Calculations on Sc2Te3 (Fddd) (+2.4% shear strain between [100] and [001]) with SCAN0 yield a calculated smallest direct gap of 1.505 eV. With rev-vdW-DF2, we obtain for Ge2TeSe6 (C2/m, #12) an electronic density of states near the Fermi level (within about 0.2 eV) of 0.225 states/eV per atom. Calculations on C2MgN2Se2 (P2_1/c, #14) with rVV10 yield a volume of 19.7 Å^3/atom. With PBEsol, we obtain for BiSbTe (P4/nmm, #129) an electronic density of states near the Fermi level (within about 0.2 eV) of 0.372 states/eV per atom. With B1WC, we obtain for cubic double perovskite TaPb2ScO6 (remark: doubtful: the step to a band edge, which was taken from another method's bands, may not hold here) a calculated band gap Eg of 3.93 eV. With PBEsol, we obtain for Cd4MgS4Se (Imm2, #44) a Debye characteristic temperature from elastic data of 222.0 K. Calculations on Al5PdTb (P4/mmm, #123) with LDA+U yield a calculated band gap Eg of 0.00 eV. Calculations on Al3InSb3As (P3m1, #156) (under biaxial strain of +1% in the (11-20) plane) with CAM-B3LYP yield a calculated band gap Eg of 2.77 eV. With PBEsol, we obtain for MnLaGe (Pmmn, #59) (spiral order, spins rotating in 90° steps) an electronic density of states near the Fermi level (within about 0.4 eV) of 1.018 states/eV per atom, a maximum local spin moment of 2.542 Bohr magnetons and an energy difference ΔE with respect to the FM-initialised solution of 3.741 meV per Mn atom. As measured, MnLaGe (P4/nmm) has an ordered moment of 2.41 μB (for Mn, 280 K, neutron powder diffraction). Calculations on AlAgNiHf (F-43m, #216) with HSE12 (remark: without LO-TO splitting) yield an ω_max(Γ) of 300 cm^-1. With TPSSh, we obtain for Ag3RbS2 (C2/m, #12) a calculated smallest direct gap of 1.060 eV. With HSE03, we obtain for SnCrSrBaO6 (F-43m, #216) (under biaxial strain of +3% in the (001) plane) a maximum local spin moment of 2.225 Bohr magnetons.